Compound	Space group	Case	Theory	Remark	Result	experiment
Mg2CdHg2Te5	C2	-	HSE06	-	E − E(C222 ordering) -0.201 meV per atom	-
Ca3STe2	No. 164	-	SevenNet-0 (machine-learned potential)	-	cell volume per atom 30 Å³ per atom	-
ZnTa2O6	P42/mnm	+0.5% biaxial strain in the (100) plane	HSE06	-	theoretical E_gap 4.4 eV	unstrained ZnTa2O6 (Pbcn): band gap 4.36 eV
WHfS4 (tungsten hafnium sulfide)	No. 35	-	rev-vdW-DF2	-	cell volume per atom 20 Å³ per atom	-
CaYAu2Ga4 intermetallic	No. 38	-	PBEsol	-	density of states N(E) averaged over approximately E_F ± 0.2 eV 0.236 states/eV per atom	-
TaW3S7Se	No. 156	-	LDA	doubtful: it includes the strain energy of another functional's geometry	E_f -1.1 eV per atom	-
Ca2MoSeO8	No. 82	-	HSE06	-	theoretical E_gap 5.5 eV	-
ScPd2Ga4 intermetallic	No. 166	-	r2SCAN	-	density of states N(E) averaged over approximately E_F ± 0.2 eV 0.321 states/eV per atom	-
Pd8Ge (palladium germanide)	No. 139	-	LDA	-	E_f -0.2 eV per atom	-
Sc2CoVO6 (scandium cobalt vanadium oxide)	No. 146	-	HLE16	-	maximum spin magnetic moment on a single atom 2.542 μ_B	-
Mn2CoPd9 intermetallic	No. 139	ordering with I4/mmm symmetry, 56% of pairs unlike	PBEsol	-	density of states N(E) averaged over approximately E_F ± 0.4 eV 1.053 states/eV per atom; near-E_F spin polarization -22.83 %; maximum spin magnetic moment on a single atom 3.830 μ_B; E − E(P4/mmm ordering) 1.813 meV per atom	-
Fe2TeSeS2	No. 6	biaxially strained by +1% in the (100) plane	HSE06	doubtful	theoretical smallest valence-to-conduction band gap at the same k-point 0.600 eV	-
NaAg2AlBr6	Fm-3m	-	HSE06	-	CBM effective mass 0.35 m_e	-
Ag2ReCl6 (silver rhenium chloride)	No. 225	-	PBEsol+SOC	-	net magnetization 0.3 μ_B/atom	-
PtPd2Au intermetallic	No. 123	-	PET-OMat-S (machine-learned potential)	-	E_f -0.1 eV per atom	-
hcp Ru	P63/mmc	+1.6% biaxial strain in the (0001) plane, other dimensions held	PBEsol	-	lowest zone-center optical phonon frequency (negative if imaginary) 196.7 cm⁻¹	-
Nb3Mo3GaGe (niobium molybdenum gallium germanide)	No. 146	-	PET-OMAD-S (machine-learned potential)	-	E_f -0.3 eV per atom	-
Mo2OsTe4 (molybdenum osmium telluride)	No. 2	-	PBEsol	doubtful: the gap is so narrow that the bands may be inverted	direction-averaged hole mass m_h (harmonic mean) 0.562 m_e	-
V2CrMn intermetallic	No. 123	-	LDA	-	density of states N(E) averaged over approximately E_F ± 0.2 eV 0.592 states/eV per atom; average Fermi velocity 4.569 10⁵ m/s; G_VRH 112.4 GPa; isotropic Young's modulus in the Voigt–Reuss–Hill (VRH) scheme 296.5 GPa; stiffness matrix element C11 413.5 GPa; stiffness matrix element C12 256.2 GPa	-
AgAlS2 (silver aluminum sulfide)	No. 156	-0.5% [11-20] uniaxial strain	WC	-	strain energy per atom 0.147 meV per atom; uniaxial stress σ (positive in tension) -0.517 GPa	-
LuC2	C2/c	-	HSE06	-	density of states N(E) averaged over approximately E_F ± 0.2 eV 0.211 states/eV per atom	-
N	No. 20	pressure: 1 GPa	PBEsol+D3	doubtful: it relaxed to a cell whose proportions differ from the given one's by over 8%	theoretical E_gap 6.4 eV	N2 (Pa-3): optical gap 8.5 eV (film, 6 K, VUV absorption)
Ca2Au2Cd3 intermetallic	No. 12	with the lattice vectors of Ca2Au2Ag3	PBEsol	-	density of states N(E) averaged over approximately E_F ± 0.2 eV 0.430 states/eV per atom	-
HoIn2O4Cl	No. 123	with the lattice vectors of HoBi2O4Cl	HSE06	doubtful	theoretical E_gap 1.6 eV	-